DFT results

When hcp elemental potassium is calculated with RPBE, the volume is 67 Å³/atom. As measured, K (Im-3m) has a volume of 71.77 Å³/atom (66 K, diffraction).